When SnBi2Sb2Te7 (P3m1) is calculated with HSE06@PBE (remark: doubtful: the step to a band edge, which was taken from another method's bands, may not hold here), the calculated minimum direct energy gap is 0.344 eV. When hexagonal CsTiBr3 (cesium titanium bromide) (P63/mmc, #194) (biaxially strained by +1% in the (0001) plane) is calculated with PW91, the density of states within about 0.2 eV of the Fermi energy is 0.560 states/eV per atom and the spin polarization near the Fermi level is 80.85 %. We ran DFT (LDA) on pyrite-type NiAs2 (Pa-3) and found that its volume is 15.1 Å³ per atom. As measured, NiAs2 (Pa-3) has a volume of 16.01 Å³/atom (diffraction). When trigonal Al2PSb (P3m1, #156) (-1% strain applied along the [11-20] axis) is calculated with PET-OMAD-S+D3(BJ) (machine-learned potential), the softest optical mode frequency at q = 0 (negative if unstable) is 60.39 cm^-1. We ran MACE-MPA-0 (machine-learned potential) on rhombohedral ScInN2 (scandium indium nitride) (R-3m, #166) (biaxially strained by -1% in the (0001) plane) and found that its volume is 12.0 Å³ per atom. When L12 TiZn3 is calculated with optB88-vdW, the volume is 14.8 Å³ per atom. Measurements on it find a volume of 15.20 Å³/atom (diffraction). When cubic Ca2ZrTiO6 (calcium zirconium titanium oxide) (Fm-3m, #225) is calculated with DFT-HSE06, the calculated minimum direct energy gap is 4.021 eV. We ran DFT-r2SCAN on monoclinic Ta3Nb4VN8 (tantalum niobium vanadium nitride) (Cm, #8) (biaxially strained by +2.4% in the (001) plane) and found that its volume is 11.0 Å³ per atom.